Task: estimate the vdW-DF3-opt2 result for CuO in #131 (+4.5% isotropic strain within the (100) plane).
Answer: volume per atom 11.4 Å³/atom
Measurements on unstrained CuO (C2/c) find a volume of 10.11 Å³/atom (diffraction).

Task: estimate the LDA result for NbS$_{2}$ in #12.
Answer: DOS within ~0.4 eV of E$_{F}$ 0.532 states/eV per atom and highest Γ-point phonon frequency of the simulation cell 410.5 cm⁻¹

Q: What does HSE12s give for Al$_{2}$SnSe in #122 (using the Al$_{2}$SnTe cell parameters)?
A: The calculated direct gap E$_{g}$,dir is 0.877 eV.

Task: estimate the HSE06 result for ordered In$_{0.5}$Al$_{0.5}$P$_{0.75}$As$_{0.25}$ in #25.
Answer: calculated bandgap 1.89 eV

Task: estimate the PBEsol result for Sr$_{4}$ZnO$_{5}$ in #139.
Answer: volume per atom 15.6 Å³/atom

Q: What does PBEsol give for ZrIr$_{2}$ in #65?
A: The DOS within ~0.2 eV of E$_{F}$ is 0.600 states/eV per atom.

Q: What does OFR2 give for AgGeSiP$_{3}$ in #8?
A: The DOS within ~0.2 eV of E$_{F}$ is 0.076 states/eV per atom.

Q: What does PBEsol give for Mn2CoAl3 in P4/mmm?
A: The bulk modulus B$_{0}$ is 152 GPa.

Q: What does r²SCAN give for NiPbO$_{3}$ in #148?
A: The volume per atom is 15.3 Å³/atom.

Q: What does r2SCAN+D3(BJ) give for ordered HfS$_{0.6}$SeTe$_{0.4}$ in #156 (+3% isotropic strain within the (0001) plane)?
A: The wavenumber of the lowest-lying optical phonon at the Brillouin zone centre (negative if imaginary) is 11.56 cm⁻¹.

Task: estimate the HSE06+D3 result for AuPS$_{2}$ in #6 (+1% isotropic strain within the (100) plane).
Answer: calculated direct gap E$_{g}$,dir 1.646 eV, strain energy 2.301 meV per atom and half-trace of the in-plane stress tensor (compression negative) 1.216 GPa

Task: estimate the r²SCAN result for Mg2Hg4TeSSe4 in C2/m, #12.
Answer: DOS within ~0.4 eV of E$_{F}$ 0.295 states/eV per atom

Q: What does HSE06+D3(BJ) give for YSbOS2 in P4/nmm?
A: The volume per atom is 19.5 Å³/atom.

Task: estimate the WC result for TiMoCu2 in Imm2 (remark: doubtful: it includes the strain energy of another functional's geometry).
Answer: enthalpy of formation 0.17 eV atom⁻¹

Task: estimate the MACE-MPA-0+D3(BJ) (machine-learned potential) result for fluorite-type SrCl2 in Fm-3m (-2.4% uniaxial strain along [110]).
Answer: wavenumber of the lowest-lying optical phonon at the Brillouin zone centre (negative if imaginary) 129.3 cm⁻¹

Task: estimate the BLYP result for Nb6Cu3Ag in Amm2 (-0.75% biaxial strain in the (010) plane).
Answer: DOS within ~0.2 eV of E$_{F}$ 0.612 states/eV per atom

Task: estimate the PBEsol result for ZnPInS4 in Imma (remark: doubtful).
Answer: average electronic part of the relative permittivity 11.18 and directionally averaged long-wavelength refractive index 3.344

Q: What does HSE06 give for ScZrZn$_{2}$ in #123?
A: The wavenumber of the lowest-lying optical phonon at the Brillouin zone centre (negative if imaginary) is 140.6 cm⁻¹.

Task: estimate the HSE12 result for Fr$_{2}$RbBiF$_{6}$ in #225.
Answer: calculated bandgap 6.34 eV

Q: What does rSCAN give for LaN in #194?
A: The DOS within ~0.2 eV of E$_{F}$ is 0.051 states/eV per atom.

Task: estimate the PBEsol result for ordered GaMo$_{0.5}$W$_{0.5}$O$_{4}$F in #115.
Answer: volume per atom 13.1 Å³/atom

Q: What does SevenNet-0+D3(BJ) (machine-learned potential) give for BaBi2O4 in R-3m?
A: The enthalpy of formation is -1.74 eV atom⁻¹.

Task: estimate the r²SCAN result for Ba$_{2}$Hg in #139.
Answer: volume per atom 45.7 Å³/atom
Experiment gives it a volume of 44.66 Å³/atom (diffraction).

Q: What does LDA give for ordered KNa$_{0.5}$Li$_{0.5}$Se in #115?
A: The calculated direct gap E$_{g}$,dir is 2.393 eV.